DFT results

crystal & symmetry & case & theory & mean atomic volume [Å³/atom] & experimental value \\
\hline
monoclinic FePd$_{8}$Cu$_{2}$ & C2/m & +1% biaxial strain in the (001) plane & GGA-PBEsol & 14.0 & - \\
Nb10Mo & C2/m & at 8 GPa & PET-OMat-S (machine-learned potential) & 17.3 & - \\
trigonal CaBeAsH & P3m1 & - & SevenNet-0 (machine-learned potential) & 15.1 & - \\
monoclinic SbIn$_{3}$S$_{4}$Te$_{2}$ & Cm & - & r²SCAN & 32.8 & - \\
Hg4SSe2Te & P2/m & - & GGA-PBEsol & 23.4 & - \\
Kr & Im-3m & - & PBEsol+D3(BJ) & 46.8 & - \\
monoclinic TiSn$_{2}$S$_{4}$Se$_{2}$ & Cm & - & rev-vdW-DF2 & 23.3 & - \\
calcium titanate-type magnesium aluminate & - & - & r²SCAN & 8.5 & MgAl2O4 (Fd-3m): volume 9.42 Å³/atom (diffraction) \\
trigonal KTlHg$_{2}$Sb$_{2}$ & P$\bar{3}$m1 & - & r²SCAN & 33.2 & - \\
CoIr2Al4 & C2/m & - & SevenNet-l3i5 (machine-learned potential) & 15.1 & - \\
orthorhombic In$_{2}$B$_{2}$As$_{3}$Bi & Fmm2 & - & GGA-PBEsol & 21.9 & - \\
rhombohedral As$_{3}$SbSTe$_{5}$ & R3m & - & rev-vdW-DF2 & 27.5 & - \\